crystal & symmetry & case & method & remark & highest optical phonon frequency at Γ [1/cm] & measured \\
\hline
In$_3$AlAs$_2$Sb$_2$ & P3m1 & uniaxial strain ε = +1% along [0001] & PET-OMAD-S (machine-learned potential) & without LO-TO splitting & 329 & - \\
WAl & P4/mmm & lattice fixed to that of TiAl & EAM (force field) & without LO-TO splitting & 274 & - \\
NiZrF$_6$ & Fm$\bar{3}$m & - & hybrid DFT (HSE06) & without LO-TO splitting & 669 & - \\
Ti$_6$In$_2$O & P$\bar{3}$m1 & - & DFT (LDA) & without LO-TO splitting & 505 & - \\
TiAl$_2$Si & I4/mmm & - & HISS+SOC & without LO-TO splitting & 405 & - \\
ordered TiS$_{0.5}$Se$_{1.5}$ & C2/m & lattice fixed to that of Hf$_2$SSe$_3$ & rVV10 & without LO-TO splitting & 281 & - \\
chalcopyrite AgGaS2 & I-42d & +0.75% uniaxial strain along [001] & WC & without LO-TO splitting & 353 & unstrained AgGaS2 (I-42d): highest zone-centre phonon = 368.3 cm⁻¹ (E(TO) mode) \\
Y$_3$Bi$_5$O$_4$ & C2 & - & DFT-PBEsol & without LO-TO splitting & 663 & - \\
Cr$_2$Ir & Cmcm & - & hybrid DFT (HSE06) & without LO-TO splitting & 307 & - \\
Cs$_2$AgAs & Cmcm & under biaxial strain of +3% in the (001) plane & DFT (r2SCAN) & without LO-TO splitting & 209 & - \\
Ga$_4$AlAs$_3$N$_2$ & C2 & pressurized to 12 GPa & DFT-PBEsol & without LO-TO splitting & 688 & - \\
HfSe$_3$ & P2$_1$/m & under biaxial strain of -0.5% in the (001) plane & rVV10 & without LO-TO splitting & 256 & unstrained HfSe3 (P21/m): highest zone-centre phonon = 296 cm⁻¹ (298 K, Ag mode, Raman) \\
InBN$_2$ & P$\bar{4}$m2 & - & PET-MAD-S 1.6 (machine-learned potential) & without LO-TO splitting & 904 & - \\
WC-type MoC & - & under biaxial strain of +1% in the (0001) plane & hybrid DFT (HSE06) & without LO-TO splitting & 612 & - \\
TaV2SiC4 & P3m1 & +2% biaxial strain in the (10-10) plane, other dimensions held & PET-OMat-S (machine-learned potential) & without LO-TO splitting & 686 & - \\
Co$_2$AlNi$_2$ & C2/m & - & SevenNet-0 (machine-learned potential) & without LO-TO splitting & 319 & - \\
Au$_5$Ni & P4/mmm & - & PET-OMat-S (machine-learned potential) & without LO-TO splitting & 202 & - \\
Cd4SSeTe2 & R3m & +1% biaxial strain in the (0001) plane, other dimensions held & hybrid DFT (HSE06) & without LO-TO splitting & 263 & - \\
ordered Sc$_{0.5}$In$_{0.5}$N & Pmmm & - & DFT (r2SCAN) & without LO-TO splitting & 621 & - \\
GaAlN2 & Pmmn & +3% shear strain between [010] and [001] & DFT-PBEsol & without LO-TO splitting & 674 & - \\
MoB$_3$ & R$\bar{3}$m & under biaxial strain of +1.6% in the (0001) plane & HSE12s & without LO-TO splitting & 930 & - \\
2H beta-GaSe & - & under biaxial strain of +2% in the (10$\bar{1}$0) plane & PET-OMat-S+D3(BJ) (machine-learned potential) & without LO-TO splitting & 295 & unstrained GaSe (hexagonal layered (beta), P63/mmc): highest zone-centre phonon = 306.4 cm⁻¹ (single crystal, Raman scattering) \\
Pb$_7$Sn$_3$ & C2/m & under biaxial strain of -2% in the (001) plane & DFT-PBEsol & without LO-TO splitting & 86 & - \\
LaYAgZn & F$\bar{4}$3m & - & AM05 & without LO-TO splitting & 140 & - \\
HfMo$_2$Si$_2$C$_5$ & R3m & - & DFT (r2SCAN) & without LO-TO splitting & 838 & - \\
NaHgSbS$_4$ & I$\bar{4}$ & - & DFT (LDA) & without LO-TO splitting & 363 & - \\
HfAg2Au & I4/mmm & - & hybrid DFT (HSE06) & without LO-TO splitting & 162 & - \\
Mg$_2$CdZnO$_4$ & P$\bar{4}$m2 & - & DFT-PBEsol & without LO-TO splitting & 604 & - \\
VNi$_5$ & P4/mmm & - & MACE-MPA-0 (machine-learned potential) & without LO-TO splitting & 265 & - \\
MgScTiCSn & Pmmm & - & hybrid DFT (HSE06) & without LO-TO splitting & 608 & - \\
IF3 & Cmc21 & at 1 GPa & HSE06+D3(BJ) & without LO-TO splitting & 640 & - \\
RuRhPt$_4$Al$_6$ & I4/mmm & - & DFT (r2SCAN) & without LO-TO splitting & 374 & - \\